Simulation summary

compound	symmetry	case	method	remark	result	expt.
rock-salt BaS	-	under an applied pressure of 1.5 GPa	WC	-	volume 31 Å³/atom	BaS (Fm-3m) at ambient pressure: volume = 32.58 Å³/atom (diffraction)
wurtzite BN	-	+2% biaxial strain in (10-10), no Poisson relaxation	non-SCC DFTB (tight binding)	-	calculated band gap 8.2 eV	unstrained BN (hexagonal, P63/mmc): band gap = 6.4 eV (approximate)
hexagonal scandium gold carbide (ScAuC)	P63mc, #186	-	GGA-PBEsol	-	mean electron mass 0.53 m_e	-
cubic In4SbN3	P-43m, #215	-	GGA-PBE	doubtful: it includes the strain energy of another functional's geometry	energy of mixing from InSb and InN in the F-43m structure 316.2 meV/atom	-